Computed values

Ba4Pt2ZnCuSb4 in Imm2, uniaxially strained by -1% along [001] by PBEsol → volume 28.8 Å³ per atom
Na3MoO3F3 in R3, -1.5% biaxial strain in the (0001) plane by PET-OMat-S (machine-learned potential) → volume 13.6 Å³ per atom [measured: unstrained Na3MoO3F3 (R3): volume 13.31 Å³/atom (diffraction)]
intermetallic Ti2WAl in P4/mmm by r²SCAN → volume 16.1 Å³ per atom
iron aluminum germanide Fe2AlGe in Fm-3m by mBEEF → volume 11.1 Å³ per atom
Ba4H4At3I in I4mm by optB86b-vdW → volume 29.3 Å³ per atom
nitrogen in P63/mmc by rev-vdW-DF2 (remark: doubtful: two programs disagree under rev-vdW-DF2) → volume 22.0 Å³ per atom
Hg4ZnS4Te in Imm2 by PBEsol → volume 25.6 Å³ per atom
vanadium silver copper carbide V4AgCuC2 in P-6m2 by SOGGA11 → volume 12.7 Å³ per atom